Computed values

| Compound | Space group | System | lab value | Functional | Remark | Result |
|---|---|---|---|---|---|---|
| Co₂Pt₆Ni | Fmmm, orthorhombic | (010) surface plane, 16.8 Å film | - | r2SCAN | - | net spin moment 0.82 Bohr magnetons per atom |
| Mg3SSe2 | Immm | (100) surface, 3.8 Å film | - | EV93 | - | electron affinity 2.90 eV |
| SnGeBi₂Se₅ | Cm, monoclinic | (010) surface plane, 5.8 Å film | - | SCAN+rVV10 | - | calculated energy gap 1.38 eV |
| K₂Ni₄TeSe₃ | Amm2, orthorhombic | - | - | SevenNet-0 (machine-learned potential) | doubtful: it relaxed to a cell whose proportions differ from the given one's by over 8% | modulus of rigidity (Hill average) 9.17 GPa; modulus of elasticity (Hill average) 24.63 GPa; highest zone-center phonon frequency of the computed cell 289.1 cm^-1; Poisson's ratio νH in the Hill approximation 0.343; speed of sound (longitudinal, polycrystalline) 2.759 km s⁻¹; isotropic aggregate VS 1.349 km s⁻¹ |
| Nb₂MoWS₆Se₂ | P1, triclinic | - | - | rev-vdW-DF2 | - | density of states within about 0.4 eV of the Fermi energy 0.513 states/eV per atom; enthalpy of mixing ΔH_mix from the Cm end members NbMoS₃Se and NbWS₃Se -0.553 meV atom⁻¹ |
| YScPd₂Ga₂ | P3̄m1, trigonal | (112̄0) surface plane, 8.8 Å film | - | LDA | - | vacuum work function 4.29 eV |
| beta-Hf | - | - | Hf (P63/mmc): volume 22.35 Å³/atom (diffraction) | PBEsol | - | average volume per atom 21.3 Å³/atom |
| Ta2WMo5N8 | P3m1 | V substituting for Mo (site 4 of 5), 20% V | - | r2SCAN | - | density of states within about 0.4 eV of the Fermi energy 0.329 states/eV per atom |